Calculated properties

According to DFT (r2SCAN), LiNiH2 (P4/mmm) (at 10 GPa) has a volume of 6.4 Å³/atom.
According to DFT (PBEsol), B2 NiTi has a volume of 13.1 Å³/atom. Experiment gives NiTi (P21/m) a volume of 13.64 Å³/atom (diffraction).
At the DFT (PBE) level, Cu3Au-type Pt3Mn ((111)-layered antiferromagnetic order) shows a volume of 15.2 Å³/atom. In experiments on Pt3Mn (Pm-3m), the volume is 14.83 Å³/atom (diffraction).
At the MACE-MPA-0 (machine-learned potential) level, Pt3Zn3AlSn (Amm2) (at 12 GPa) shows a volume of 14.6 Å³/atom.